When RbRhTe2 (R-3m) is calculated with SevenNet-0 (machine-learned potential), the ΔHf is -0.64 eV/atom.
We ran r2SCAN+D3(BJ)-ATM on rhombohedral GaIn3Se4 (R3m) (+3% equibiaxial strain in (0001), other strain components zero) and found that its strain energy is 14.64 meV atom⁻¹ and its half-trace of the in-plane stress tensor (compression negative) is 2.573 GPa.
We ran DFT (r2SCAN) on Cu2GeSTeSe (P21) (on the lattice of Cu2SnSTeSe) and found that its lowest zone-centre optic mode frequency (negative when imaginary) is 51.56 cm-1.
When MgPb3SnS5 (R3m) is calculated with DFT (r2SCAN), the mean atomic volume is 24.4 A^3/atom.
We ran PET-OMAD-S (machine-learned potential) on monoclinic Al3AsGaSb3 (Pm) and found that its incompressibility is 52 GPa.
When Ba3La (Fm-3m) is calculated with AM05, the C44 is 14.15 GPa, the ν (Hill average) is 0.186, the vL (polycrystal) is 2.369 km/s, the transverse elastic wave velocity in the polycrystal is 1.471 km/s and the elastic Debye temperature θD is 129.8 K.
When tetragonal CaCu2S4Si (I-42m) (cell parameters taken from SrCu2SiS4) is calculated with DFT (PBEsol), the lowest zone-centre optic mode frequency (negative when imaginary) is 59.08 cm-1, the mean high-frequency relative permittivity is 7.470 and the orientationally averaged refractive index in the long-wavelength limit is 2.733.
When hexagonal HgSnSr (P6_3mc) (uniaxial [0001] strain of +1%) is calculated with DFT (PBEsol), the mean atomic volume is 28.1 A^3/atom.
We ran hybrid DFT (HSE06) on rhombohedral CdS2SeZn2 (R3m) and found that its calculated smallest direct gap is 1.771 eV.
When tetragonal Al4As2NSb (I-4) is calculated with DFT (r2SCAN) (remark: without LO-TO splitting), the top zone-centre optical mode is 559 cm-1.
When NaCl-type CdSe (2 GPa) is calculated with DFT-LDA, the mean atomic volume is 21.0 A^3/atom. In the lab, CdSe (P63mc) at ambient pressure shows a volume of 28.05 Å³/atom (diffraction).
We ran r2SCAN+rVV10 on B2 InRh and found that its electronic density of states near the Fermi level (within about 0.2 eV) is 0.588 states/eV per atom and its average vF is 4.144 10⁵ m/s.
We ran DFT (PBEsol) on orthorhombic CoHfZn (Cmcm) (+1.5% uniaxial deformation along [100], cell otherwise fixed) and found that its calculated electronic band gap is 0.00 eV.
When rhombohedral GaGdO3 (R3c) is calculated with r2SCANh, the maximum local spin moment is 6.942 Bohr magnetons.
When monoclinic Al2InSe3 (C2/m) is calculated with PET-OMat-S+D3(BJ) (machine-learned potential), the lowest zone-centre optic mode frequency (negative when imaginary) is 46.75 cm-1.
When monoclinic Ca2LaO6Ta (C2/m) is calculated with HSE06+BSE (remark: doubtful), the electron–hole binding energy of the lowest direct excitonic state is 0.605 eV and the refractive index at 589 nm including excitonic effects is 2.139.
We ran DFT (PBEsol) on orthorhombic BaBrPb3SbSe2 (Immm) and found that its calculated electronic band gap is 0.00 eV.
When hexagonal BeSTe2Zn2 (P6_3mc) (+3% equibiaxial strain in (11-20), other strain components zero) is calculated with PET-OMAD-S (machine-learned potential), the lowest zone-centre optic mode frequency (negative when imaginary) is 30.24 cm-1.
We ran hybrid DFT (HSE06) on BaVN3 (Cmcm) (at 16 GPa) (remark: without LO-TO splitting) and found that its top zone-centre optical mode is 1312 cm-1.
We ran r2SCAN+D3(BJ)-ATM on orthorhombic CaCdMg2O4 (Cmmm) ((001)-plane biaxial strain: -3%) (remark: without LO-TO splitting) and found that its top zone-centre optical mode is 628 cm-1.
When monoclinic InSc3Se6Tl2 (C2/m) is calculated with MS0, the calculated smallest direct gap is 1.172 eV.
When rhombohedral Al5As3Sb2 (R3m) is calculated with DFT (PBEsol), the transverse elastic wave velocity in the polycrystal is 2.940 km/s and the elastic Debye temperature θD is 331.8 K.
We ran DFT-LDA on InGaAlN3 (P3m1) (at 10 GPa) and found that its mean atomic volume is 11.5 A^3/atom.
When AgCuMgSiTe4 (I-4) (on the lattice of AgCuCdSiTe4) is calculated with HSEsol, the calculated smallest direct gap is 1.535 eV.
When trigonal Cd2PbSeTe2 (P3m1) is calculated with optB86b-vdW (remark: doubtful: it includes the strain energy of another functional's geometry), the ΔHf is -0.38 eV/atom.
When trigonal S2Se4W2Zr (P-3m1) is calculated with r2SCAN+rVV10, the ΔHf is -0.75 eV/atom.
We ran DFT (PBEsol) on α-quartz GeO2 (+6.75% shear, axes [1-100] and [11-20]) and found that its strain energy is 3.349 meV atom⁻¹ and its shearing stress (τ) is 1.188 GPa.
We ran DFT (r2SCAN) on Ga2AlN2P (P3m1) and found that its electronic density of states near the Fermi level (within about 0.2 eV) is 0.059 states/eV per atom.
When tetragonal HfRu2Sb2Zr (P-4m2) is calculated with rVV10, the electronic density of states near the Fermi level (within about 0.2 eV) is 1.370 states/eV per atom.
We ran hybrid DFT (HSE06) on La2InAl (Fm-3m) and found that its calculated electronic band gap is 0.00 eV.
When tetragonal InN4Sc2Y (P4/mmm) is calculated with DFT (PBEsol), the incompressibility is 188 GPa.
We ran SevenNet-0 (machine-learned potential) on tetragonal Br3ClF4K2Ti2 (I4mm) and found that its transverse elastic wave velocity in the polycrystal is 2.489 km/s and its elastic Debye temperature θD is 289.7 K.